With PET-OMat-S (machine-learned potential), we obtain for MgCd3SSe3 (space group R3m) a volume of 28 Å³ per atom. Calculations on Pt2Rh (space group I4/mmm) with PET-MAD-S 1.6 (machine-learned potential) yield a volume of 15 Å³ per atom. Calculations on 2H-NbS2 (space group P63/mmc) (+1% uniaxial strain along [11-20]) with rVV10 yield a volume of 20 Å³ per atom. Calculations on MoP2 (space group C2/m) with PET-OMAD-S (machine-learned potential) yield a volume of 14 Å³ per atom. As measured, GeO2 (P42/mnm) has a volume of 9.26 Å³/atom (diffraction). With PET-OMAD-S (machine-learned potential), we obtain for alpha-PbO2-type GeO2 a volume of 9 Å³ per atom. Calculations on SrMg2TeO6 (space group R-3) (under an applied pressure of 7.5 GPa) with r2SCAN meta-GGA yield a volume of 12 Å³ per atom. In experiments on unstrained CuGaCl4 (P-42c), the volume is 24.90 Å³/atom (288 K, diffraction). Calculations on CuGaCl4 (space group I-4) (-1% isotropic strain within the (001) plane) with r2SCAN meta-GGA yield a volume of 25 Å³ per atom. With r2SCAN+SOC, we obtain for LaScNi2Sn2 (space group P-3m1) (under an applied pressure of 1 GPa) a volume of 21 Å³ per atom. Calculations on ScTiIr (space group P-62m) with r2SCAN+SOC yield a volume of 18 Å³ per atom. Calculations on SbRh3 (space group Pm-3m) with PBEsol+SOC yield a volume of 15 Å³ per atom. With SevenNet-0 (machine-learned potential), we obtain for ordered Zr0.5Ti0.5ZnCuIn (space group P-4m2) (remark: doubtful: it relaxed to a cell whose proportions differ from the given one's by over 8%) a volume of 17 Å³ per atom. Calculations on ordered ZnZr0.5Ti0.5 (space group P4mm) with rev-vdW-DF2 yield a volume of 17 Å³ per atom. With r2SCAN meta-GGA, we obtain for LaInF4 (space group C2/c) a volume of 21 Å³ per atom. Calculations on TaGe (space group Cmcm) with DFT (PBEsol) yield a volume of 16 Å³ per atom. Calculations on ordered In0.5GaAl0.5O3 (space group R-3) (under an applied pressure of 5 GPa) with DFT (PBEsol) yield a volume of 10 Å³ per atom. Calculations on Zr3AgZn2 (space group P4/mmm) with r2SCAN meta-GGA (remark: doubtful: it relaxed to a cell whose proportions differ from the given one's by over 8%) yield a volume of 19 Å³ per atom. With DFT (PBEsol), we obtain for YTiNb2Ge2 (space group P4mm) a volume of 19 Å³ per atom. Calculations on ordered KLaS0.5Se1.5 (space group P3m1) with SevenNet-0+D3(BJ) (machine-learned potential) yield a volume of 31 Å³ per atom. With MACE-MPA-0 (machine-learned potential), we obtain for NiSi2P3 (space group Imm2) (+1% strain applied along the [100] axis) a volume of 17 Å³ per atom. With DFT-LDA, we obtain for NbAsP (space group C2/m) a volume of 16 Å³ per atom. With HSE06 hybrid DFT, we obtain for ordered In0.5Ga2.5BAs4 (space group R3m) a volume of 21 Å³ per atom. With HSE06 hybrid DFT, we obtain for NaLa2TlTe4 (space group P2/m) a volume of 37 Å³ per atom. Calculations on MoRh (space group P4/mmm) with PET-OMAD-S (machine-learned potential) yield a volume of 14 Å³ per atom. With r2SCAN meta-GGA, we obtain for K2CaSn2S4 (space group C2/m) (+3.6% isotropic strain within the (100) plane) a volume of 32 Å³ per atom.